First-principles data

AgInSe2O8 (space group C2/m) was studied in DFT-HSE06, where its calculated smallest valence-to-conduction band gap at the same k-point equals 3.106 eV.
NbMoN (space group P4/nmm) ((001) plane strained biaxially by -2%) was studied in MACE-MPA-0 (machine-learned potential) (remark: without LO-TO splitting), where its ω_max(Γ) equals 483 cm^-1.
Within r2SCAN+D3(BJ), Sn2PtS3Se3 (space group P3m1) (+2.4% uniaxial strain along [0001], other dimensions held) is found to have a lowest zone-centre optic mode frequency (negative when imaginary) of 17.23 cm^-1.
BePb3S4 (space group C2/m) was studied in DFT-r2SCAN, where its static dielectric constant κ equals 33.5.
Within rVV10, P2Se (space group P2_1/m) ((001) plane strained biaxially by -0.75%) is found to have an E_strain of 0.810 meV per atom and a mean in-plane normal stress in the tension-positive convention of -0.779 GPa.
Cs2SbOF5 (space group I4mm) was studied in DFT-r2SCAN, where its crystallographic density D_x equals 4.216 g cm⁻³.
Ti2TaAl3 (space group Pmmm) was studied in MACE-MPA-0 (machine-learned potential), where its lowest zone-centre optic mode frequency (negative when imaginary) equals 67.02 cm^-1.
Hf4N4AtBr3 (space group Fmm2) was studied in r2SCAN+D3(BJ), where its mean interatomic distance between bromine and its 2 nearest neighbouring atoms equals 2.739 Å.
Within DFT-r2SCAN, Ga4P2AsSb (space group P3m1) (+1% uniaxial strain parallel to [1-100]) is found to have a volume of 23.0 Å³/atom.
Within DFT-r2SCAN, In4BiSb3 (space group I4mm) (external pressure of 1 GPa) is found to have a calculated band gap of 0.00 eV.
Zr2SSe3 (space group Pm) was studied in HSE06+D3(BJ), where its calculated band gap equals 1.09 eV.
Within DFT-PBEsol, Li7Zn (space group Fm-3m) is found to have an electrical resistivity at 300 K of 18.2 μΩ cm.
Within DFT-PBEsol, KIrS2 (space group R3m) is found to have a formation energy from the elements of -0.77 eV/atom.
Within M06-2X, NaGeP (space group P3m1) is found to have a calculated band gap of 3.22 eV.
ScAs3Se2Te4 (space group R3m) was studied in DFT (LDA), where its calculated band gap equals 0.40 eV.
Within DFT-PBEsol, Zn2OS (space group I-42d) ((100) plane strained biaxially by -2.4%) is found to have a volume of 14.8 Å³/atom.
Within DFT-PBEsol, Hf2ZrSiO8 (space group I-4) is found to have a static dielectric constant κ of 21.2.
Ti3Pt3Pb2Si (space group P3m1) was studied in DFT-PBEsol (remark: doubtful), where its static dielectric constant κ equals 27.5.
Ba4Hf3ZrO12 (space group P4/mmm) was studied in mBJ, where its calculated smallest valence-to-conduction band gap at the same k-point equals 4.585 eV.
corundum-type Ga2O3 (+4.5% uniaxial deformation along [1-100], cell otherwise fixed) was studied in DFT-r2SCAN, where its nearest-neighbor distance averaged over all atoms equals 1.939 Å, its minimum first-shell distance around Ga equals 1.928 Å and its longest Ga bond length in the first coordination shell equals 2.143 Å.
Al4SbN3 (space group P2_1) was studied in DFT-PBEsol, where its volume equals 14.3 Å³/atom.
Ag2CuAl3 (space group P3m1) was studied in rMS-RPBEl, where its volume equals 15.7 Å³/atom.
Within SCAN0, Ga5AlP4Sb2 (space group Pmm2) is found to have a calculated band gap of 1.76 eV.
Hf2SnSb3 (space group P-4m2) (+2.25% biaxial strain in the (100) plane, other dimensions held) was studied in N12, where its density of states within about 0.2 eV of the Fermi energy equals 0.373 states/eV per atom, its E_strain equals 15.37 meV per atom and its mean in-plane normal stress in the tension-positive convention equals 4.745 GPa.
Within SCAN, IrAl3 (space group Pm-3n) is found to have a density of states within about 0.2 eV of the Fermi energy of 0.175 states/eV per atom.
Within HISS, MgHg2ZnSe4 (space group R3m) is found to have a lowest zone-centre optic mode frequency (negative when imaginary) of 23.29 cm^-1.
Within DFT-r2SCAN, GaAsO3 (space group R3m) is found to have a conduction-band effective mass of 0.37 mₑ.
WZrSi2 (space group Imm2) was studied in HISS, where its calculated band gap equals 0.00 eV.
Within HSE12, Cd3Hg3Se2Te4 (space group Cm) is found to have a calculated band gap of 0.90 eV.
Within PBEsol+D3(BJ), zincblende BeSe is found to have a volume of 16.3 Å³/atom.
Ca4Bi6O13 (space group Amm2) (external pressure of 10 GPa) was studied in DFT (LDA), where its calculated band gap equals 1.79 eV. As measured, Ca4Bi6O13 (Amm2) at ambient pressure has a band gap of 2.82 eV (powder, diffuse reflectance).
Sc4As3Se (space group Cmmm) was studied in MS0, where its density of states within about 0.2 eV of the Fermi energy equals 0.227 states/eV per atom.